[GLLB-SC] rhombohedral MgCd₅Te₆ (R3): computed smallest direct gap = 1.810 eV
[DFT (PBEsol)] tetragonal Rb₂CsNbS₄ (I-42m): computed smallest direct gap = 2.487 eV
[BLYP] trigonal Cs₃FCl₂ (P-3m1): computed smallest direct gap = 4.726 eV
[HSE06+D3] monoclinic SnCl₃ (C2/m): computed smallest direct gap = 3.954 eV
[DFT-LDA] CsKAuP (Ama2): computed smallest direct gap = 1.020 eV
[TPSSh] rhombohedral Cu₃NbSeTe₃ (R3m): computed smallest direct gap = 2.089 eV
[HSE06+D3(BJ)] rhombohedral Sb₂Se₂Te (R3m): computed smallest direct gap = 0.440 eV
[r2SCAN meta-GGA] stannite Cu₂HgGeS₄, applied [001]–[110] shear of +2.25%: computed smallest direct gap = 0.293 eV [experiment: unstrained Cu2HgGeS4 (high-temperature orthorhombic, Pmn21): band gap = 1.6 eV]
[r2SCAN0] tetragonal SrNbNO₂ (I4cm), uniaxial [110] strain of +1%, laterally clamped: computed smallest direct gap = 3.954 eV, elastic strain energy = 1.245 meV per atom, longitudinal stress in uniaxial tension (+) or compression (−) = 2.947 GPa [experiment: unstrained SrNbNO2 (alloy, I4/mcm): band gap = 1.9 eV (optical absorption edge)]
[TASK] CuAl3P2Te2 (P-4m2): computed smallest direct gap = 1.233 eV
[HSE06 hybrid DFT] trigonal Al₆PAs₂Sb₃ (P3m1), under biaxial strain of +0.75% in the (0001) plane: computed smallest direct gap = 0.941 eV
[HSE06+D3(BJ)] orthorhombic HgSe (Pnma), -2.25% equibiaxial strain in (100), other strain components zero: computed smallest direct gap = 0.768 eV, elastic strain energy = 7.512 meV per atom, avg. in-plane stress (+ = tension) = -2.137 GPa [experiment: unstrained HgSe (F-43m): band gap = 0.0 eV (zero-gap material)]
[B3LYP] monoclinic BeCd₂STe₂ (Cm): computed smallest direct gap = 2.225 eV
[HSEsol] tetragonal MgCdSe₂ (P-4m2), -3.6% equibiaxial strain in (001), other strain components zero: computed smallest direct gap = 2.538 eV
[HSE06 hybrid DFT] hexagonal K₂Ag₂SeTe (P-6m2): computed smallest direct gap = 0.771 eV, direction-averaged hole mass mh (harmonic mean) = 0.221 m₀
[HSE06 hybrid DFT] KBaSeBr (P4/mmm), on the lattice of KBaSeCl: computed smallest direct gap = 3.186 eV
[HSE06 hybrid DFT] beta-BeO, uniaxial [100] strain of +1.5%: computed smallest direct gap = 9.128 eV [experiment: unstrained BeO (P63mc): band gap = 10.6 eV]
[GW (G₀W₀@PBEsol)] Cs2Bi2O5 (P1), -1.5% uniaxial strain along [100]: computed smallest direct gap = 2.783 eV
[DD-RSH-CAM] trigonal TiSi₃C₄ (P3m1): computed smallest direct gap = 2.261 eV
[DFT (PBEsol)] Sr2GaTaO6 (I4/m): computed smallest direct gap = 4.162 eV
[HSE12s] orthorhombic Cu₂SnTe₃ (Imm2), under biaxial strain of +2% in the (010) plane (remark: doubtful): computed smallest direct gap = 0.355 eV
[HSE06 hybrid DFT] rhombohedral ZnAlSbTe (R3m), uniaxial [1-100] strain of -2%: computed smallest direct gap = 1.953 eV
[DFT (PBEsol)] orthorhombic Al₂Ga₂PAs₃ (Pmm2): computed smallest direct gap = 1.193 eV
[DFT-LDA] rhombohedral LaInS₂ (R-3m): computed smallest direct gap = 1.987 eV
[DD-r2SCANH] monoclinic RbKZnSn (P2₁/m): computed smallest direct gap = 1.155 eV
[r2SCAN meta-GGA] antifluorite Rb₂O: computed smallest direct gap = 2.463 eV
[B3LYP] tetragonal Mg₃Zn₂O₅ (I4/mmm): computed smallest direct gap = 5.313 eV
[r2SCAN meta-GGA] tetragonal HgZnSn₂Sb₄ (I-4), at a pressure of 4.5 GPa (remark: doubtful: the gap is so narrow that the bands may be crossed or inverted): computed smallest direct gap = 0.026 eV
[HISS] monoclinic In₃Ga₄SbAs₆ (Cm): computed smallest direct gap = 0.768 eV, direction-averaged hole mass mh (harmonic mean) = 0.142 m₀
[DFT (PBEsol)] rhombohedral CdZn₅Se₆ (R3m): computed smallest direct gap = 0.841 eV [experiment: CdZn5Se6 (alloy, F-43m): band gap = 2.43 eV (295 K, free-exciton photoluminescence)]
[evGW0@r2SCAN] Li2GeSSe2 (Cmc21): computed smallest direct gap = 3.967 eV
[GW (G₀W₀@PBEsol)] beta-AgAlO₂, uniaxial [001] strain of +1.5%: computed smallest direct gap = 2.450 eV